Computed values

| crystal | symmetry | system | measured | functional | result |
|---|---|---|---|---|---|
| rock-salt NaF | Fm-3m | - | longitudinal speed of sound 5.666 km/s (isotropic speed), transverse speed of sound 3.34 km/s (rock salt, polycrystal), Debye temperature 472 K (from elastic constants) | revTPSS | compressional wave velocity vp 5.58 km/s; shear-wave speed 3.37 km/s; θD 475 K |
| monoclinic strontium chromate | - | r²SCAN-relaxed geometry | band gap 2.44 eV | PBEsol-1/2 | calculated electronic band gap 3.6 eV |